Simulation summary

r2SCAN run on B2P2O7F2 (P3, No. 143) finished: shear modulus = 26 GPa, Young's modulus = 62 GPa
r²SCAN+rVV10 run on IrGe2 (Cmce, No. 64) finished: bulk modulus = 174 GPa
HSE06 run on rhombohedral perovskite LaAlO3 finished: calculated least direct gap = 5.37 eV [measured: band gap 5.6 eV (single crystal, optical measurement)]
r2SCAN run on Tm3S4 (C2/m), (101) surface finished: surface energy = 0.53 J/m2
r2SCAN run on ZrN (P63/mmc) finished: phonon-limited resistivity at 300 K along the best direction in r2SCAN = 9.24 μΩ cm, ratio of the highest to the lowest resistivity by direction in r2SCAN = 3.76, phonon-limited resistivity at 77 K by Ziman's formula in r2SCAN = 1.31 μΩ cm, rise of the phonon-limited resistivity with temperature at 300 K in r2SCAN = 0.445 % per K, Drude lifetime of the electrons at 300 K in r2SCAN = 10.3 fs, plasma energy in r2SCAN = 5.12 eV [measured: ZrN (Fm-3m): plasma energy 8.08 eV (film, Drude-Lorentz fit to a published dielectric function)]
r2SCAN run on PtSi2 (Pnnm) finished: root-mean-square Fermi velocity = 5.35 10⁵ m/s, plasma frequency along a = 3.45 eV, plasma frequency along b = 4.91 eV, plasma frequency along c = 3.32 eV
HSE06 run on K5CuO2(O2) (Cc, No. 9), temperature: 300 finished: lattice thermal conductivity in its best direction at 300 K by the Boltzmann equation in HSE06 = 1.25 W/(m K), mean lattice thermal conductivity with one isotope of each element at 300 K by the Boltzmann equation in HSE06 = 0.97 W/(m K), share of the heat-carrying phonons' scattering that is by four-phonon collisions at 300 K by the Boltzmann equation in HSE06 = 13.4 %, free path beyond which half of the heat is carried at 300 K by the Boltzmann equation in HSE06 = 9.9 nm, lattice thermal conductivity along a at 300 K by the Boltzmann equation in HSE06 = 1.25 W/(m K), lattice thermal conductivity along b at 300 K by the Boltzmann equation in HSE06 = 0.80 W/(m K)
r²SCAN+rVV10 run on BeGeN2 (P-4m2), (001) surface finished: surface energy = 2.84 J/m2
r2SCAN run on BaTh2GeNb2O12 (C2/c, No. 15) finished: bulk modulus = 139 GPa
r2SCAN run on Al2SiO5 (C2/c, No. 15) finished: volume = 9.1 Å³/atom [measured: Al2SiO5 (P-1): volume 9.19 Å³/atom (diffraction)]
r²SCAN+rVV10 run on Be2GeS4(1 0 0) surface (I-42m, No. 121) finished: surface energy = 0.65 J/m2
RPA on RPBE's orbitals, for r²SCAN+rVV10's lowest face run on cristobalite-type BPO4 finished: surface energy by the RPA = 0.88 J/m²
r2SCAN run on FeAlGe(1 1 0) surface (I4mm, No. 107) finished: surface energy = 0.96 J/m2
Boltzmann equation in r²SCAN, with Cs's mass set to 69 run on Cs4HgGa12Sb6P4 (I-42m, No. 121), temperature: 300, mass of: Cs, mass: 69.0 finished: mean lattice thermal conductivity at 300 K by the Boltzmann equation in r2SCAN, with one element's mass changed = 2.24 W/(m K), lattice thermal conductivity in its best direction at 300 K by the Boltzmann equation in r2SCAN, with one element's mass changed = 2.30 W/(m K), lattice thermal conductivity in its worst direction at 300 K by the Boltzmann equation in r2SCAN, with one element's mass changed = 2.13 W/(m K), ratio of the best direction's lattice thermal conductivity to the worst's at 300 K by the Boltzmann equation in r2SCAN, with one element's mass changed = 1.08, mean lattice thermal conductivity with one isotope of each element at 300 K by the Boltzmann equation in r2SCAN, with one element's mass changed = 2.25 W/(m K), mean width of the phonons, as a share of their frequency, at 300 K by the Boltzmann equation in r2SCAN, with one element's mass changed = 1.46 %
r2SCAN run on delafossite LuAgO2 (R-3m), (01-12) surface finished: ionization potential = 5.30 eV
HSE06+D3 run on BF3 (R-3c, No. 167) finished: calculated band gap = 10.47 eV